Mn2Rh3Si in Cmmm by r²SCAN → modulus of rigidity 95.8 GPa, E 248 GPa, Poisson ratio 0.29, density 9.16 g/cc, K 199 GPa, universal elastic anisotropy index 0.06
CsCr(SO4)2 in #147 by r²SCAN+U → net magnetic moment μ 0.25 μB per atom; vs experiment: saturation moment per atom = 0.25 μB (powder, 1.8 K, magnetisation against field)
Sn4Se3S in #13, 119Sn Mössbauer spectroscopy by r²SCAN+rVV10 → ⟨δ⟩ relative to CaSnO3 or SnO2 3.69 mm/s
Ta4Pt3S16 in #12 by r²SCAN+rVV10 → heat of formation -0.80 eV per atom
Y2Ni4Ga3Al in #115 by r²SCAN → plasma frequency ωp 4.56 eV, vF,rms 4.14 ×10⁵ m/s, ρ·λ 11.0 ×10⁻¹⁶ Ω m², minimum unscreened plasma frequency 3.58 eV, maximum Drude plasma frequency 4.98 eV, resistivity scaling figure of merit ρλ for the best axis 9.19 ×10⁻¹⁶ Ω m²
NbInSb in #70 by r²SCAN → resistivity–mean free path product along the worst axis 60.8 ×10⁻¹⁶ Ω m²
YCI in #12 by r²SCAN+rVV10 (remark: metallic, and in good metals electrons carry most of the heat) → ratio of bulk to shear moduli (K/G) 1.89, longitudinal acoustic velocity 3.23 km s⁻¹, transverse speed of sound 1.80 km s⁻¹, Debye-averaged speed of sound 2.00 km s⁻¹, Debye temperature 205 K, κph,min 0.45 W/mK
Ba12SrAu6 in #204 by r²SCAN → Js 0.009 T, spin polarization ratio at the Fermi level -5 %
MnPdRhSe4 in #8 by r²SCAN → resistivity–mean free path product along the worst axis 59.0 ×10⁻¹⁶ Ω m²
ScFe2BC in #63 by r²SCAN → mean net atomic charge of Sc from Bader analysis 1.73 e, mean net atomic charge of Fe from Bader analysis 0.32 e, mean net atomic charge of B from Bader analysis -0.83 e, mean net atomic charge of C from Bader analysis -1.54 e
CaPdAg3 in #11 by r²SCAN → Pd–Ag nearest-neighbor distance 2.77 Å, smallest silver–silver separation d_min 2.80 Å, Ca–Pd nearest-neighbor distance 2.88 Å
LaSnS in #129, 119Sn Mössbauer spectroscopy by r²SCAN+rVV10 → Sn IS vs. CaSnO3 or SnO2 2.12 mm/s, QS(Sn) 1.68 mm/s, zz component of the Sn electric-field-gradient tensor in its principal axis system -20.2 ×10²¹ V/m², Sn quadrupolar asymmetry parameter ηQ 0.00
Y6AuIn5 in #65 by r²SCAN (remark: metallic, and in good metals electrons carry most of the heat) → ratio of bulk to shear moduli (K/G) 3.18, longitudinal acoustic velocity 3.68 km s⁻¹, transverse speed of sound 1.73 km s⁻¹, Debye-averaged speed of sound 1.95 km s⁻¹, Debye temperature 196 K, κph,min 0.45 W/mK
C16H13Br2NO in #11 by r²SCAN+rVV10 shifted to the HSE06 gap → b-axis refractive index at 589 nm 1.59, n(589 nm) at 16° from the a axis 2.05, refractive index at 589 nm at 34° to the c axis 2.34
K2SrPuO4 in #10 by r²SCAN → heat of formation -2.67 eV per atom
SrIn6Sn2 in #123 by r²SCAN → resistivity–mean free path product along the worst axis 17.3 ×10⁻¹⁶ Ω m²
BeInF3 in #62 by r²SCAN → VB1–VB2 splitting 0.06 eV
BaLa4Sb5 in #71 by r²SCAN+rVV10 → C_abs/V of a small sphere in water (400–700 nm) 12 μm²/μm³, C_abs/V of a small sphere in water (700–1350 nm) 8.4 μm²/μm³
LiSrWF8 in I-4 by r²SCAN+U → number of electrons in occupied 5d states per W atom 2.9, centroid of the occupied W 5d PDOS (E_VBM = 0) -5.21 eV, number of electrons in occupied 2p states per F atom 5.6, centroid of the occupied F 2p PDOS (E_VBM = 0) -4.16 eV
TaV2Ru in #216 by r²SCAN → mean net atomic charge of Ta from Bader analysis 0.58 e, mean net atomic charge of V from Bader analysis 0.59 e, mean net atomic charge of Ru from Bader analysis -1.77 e
Ag7Zn5Sn in #44 by r²SCAN → reflectivity at 450 nm 76 %, reflectivity at 550 nm 76 %, reflectivity at 633 nm 76 %, reflectivity at 650 nm 75 %
Pt2NiSi in Fmmm by r²SCAN → number of electrons in occupied 5d states per Pt atom 9.0, band center ε_5d − EF of occupied Pt states -4.08 eV, number of electrons in occupied 3d states per Ni atom 8.9, band center ε_3d − EF of occupied Ni states -1.89 eV, number of electrons in occupied 3p states per Si atom 2.8, band center ε_3p − EF of occupied Si states -5.59 eV
V3WMo4 in #123 by r²SCAN (remark: metallic, and in good metals electrons carry most of the heat) → ratio of bulk to shear moduli (K/G) 2.66, longitudinal acoustic velocity 6.11 km s⁻¹, transverse speed of sound 3.06 km s⁻¹, Debye-averaged speed of sound 3.43 km s⁻¹, Debye temperature 417 K, κph,min 1.1 W/mK
Ta6Mo5Fe in #71 by r²SCAN → maximum sphere-projected spin moment 1.64 μ_B